First-principles data

compound  space group  functional  result  experiment
C3H8CuN2O4  #14  r2SCAN+rVV10  number of electrons in occupied 2p states per C atom 2.8; carbon 2p band centre (filled states only, valence band top at zero) -5.49 eV; number of electrons in occupied 2p states per O atom 4.6; oxygen 2p band centre (filled states only, valence band top at zero) -4.35 eV  -
Sb2Te2O7  C2/m  r2SCAN+rVV10  mean atomic volume 15.9 A^3/atom  -
Tl3Pb2US6  #12  r2SCAN+rVV10  m_e* (DOS) 8.1 m_0; effective density of states in the conduction band at room temperature 5.8e+20 per cm³; energy separation to the next conduction band of the same spin 0.00 eV; hole density-of-states effective mass 24 m_0; valence band effective density of states N_v at room temperature 2.9e+21 per cm³; VB1–VB2 splitting in the spin channel of the VBM 0.25 eV  -
osmium ditelluride  #58  r2SCAN  bandgap pressure coefficient α_P 6.3 meV/GPa; theoretical band gap volume deformation potential -0.81 eV; theoretical dE_g^dir/d ln V -2.26 eV; hydrostatic bulk modulus 129 GPa  -
Sc2SnP  Cmcm  r2SCAN  modulus of rigidity (G) 49.9 GPa; elastic modulus 125 GPa; Poisson's coefficient ν 0.25; density 4.63 g/cm^3; hydrostatic bulk modulus 84.4 GPa; universal elastic anisotropy index 0.64  -
V3Ni5  #65  r2SCAN  avg. Bader vol. (V) 9.8 Å³; avg. Bader vol. (Ni) 12.2 Å³  -
Sc5HfAl3  #193  r2SCAN  average spin moment per Hf atom including induced moments 82.83 μB  -
Sc4SbTe4  C2/m  r2SCAN+rVV10  DOS at E_F 0.30 per eV per atom  -
Sr4SbPO  I4mm  r2SCAN+rVV10  electron mass m* in the basal (ab) plane 0.22 m_0; electron mass parallel to the c-axis 0.96 m_0  -
cubic Laves phase TaCr2  -  r2SCAN  mean atomic volume 13.7 A^3/atom  TaCr2 (P63/mmc): volume 14.11 Å³/atom (diffraction)
Ba4PtCu3  #25  r2SCAN  number of electrons in occupied 5p states per Ba atom 6.0; Ba 5p-band center vs. E_F (occupied states) -14.23 eV; number of electrons in occupied 5d states per Pt atom 9.5; Pt 5d-band center vs. E_F (occupied states) -2.84 eV; number of electrons in occupied 3d states per Cu atom 9.9; Cu 3d-band center vs. E_F (occupied states) -2.84 eV  -
Ba2CdCl6  #14  r2SCAN+rVV10  splitting of the top two valence bands 0.00 eV  -
Mg8Ir  #139  r2SCAN  unscreened Drude plasma frequency ħω_p 5.33 eV; minimum unscreened plasma energy over polarizations 5.08 eV; position of the lowest plasmon resonance 12.62 eV; Q_LSP (−ε′/ε″) at 633 nm 0.67; α_s (opaque sample) 26 %; luminous transmittance of a 10 nm thick film 19 %  -
MnAlBr5  #15  HSE06  theoretical band gap E_g 4.20 eV  -
ZrPd5Zn4  #123  r2SCAN  DOS at E_F 0.37 per eV per atom  -
Rb2Au(HF2)F4  I4/mmm  HSE06  theoretical band gap E_g 4.06 eV  -
Ag2NiTi2Se6  P-31m  r2SCAN  average electron effective mass 1.60 m_0  -
ScCmO3  #62  r2SCAN  effective mass of electrons along the crystallographic b axis 2.8 m_0; effective electron mass in the a direction 2.8 m_0; electron mass parallel to the c-axis 4.7 m_0  -
Y2Rh3IrGa4  P-4m2  r2SCAN  color coordinate L* 78; CIELAB red-green coordinate a* 1; CIELAB yellow-blue coordinate b* -2; C* 2  -
Ba6P2SBr2  #12  r2SCAN+rVV10  number of electrons in occupied 4p states per Br atom 5.8; Br 4p-band center vs. E_F (occupied states) -5.93 eV  -
Na2RaCl4  #63  r2SCAN+rVV10  mean atomic volume 26.4 A^3/atom  -
ScIrPdSn  F-43m  r2SCAN  avg. Bader vol. (Sc) 9.9 Å³; avg. Bader vol. (Ir) 23.0 Å³; avg. Bader vol. (Pd) 18.3 Å³; avg. Bader vol. (Sn) 17.0 Å³  -
Ni2MnSbO6  #1  HSE06  theoretical smallest direct gap 2.54 eV; theoretical electronic band gap E_g with SOC included 2.44 eV  -
Ba2BiSb2  #127  r2SCAN+rVV10  reflectivity (450 nm) 40 %; reflectivity (550 nm) 44 %; reflectivity (633 nm) 46 %; reflectivity (650 nm) 46 %  -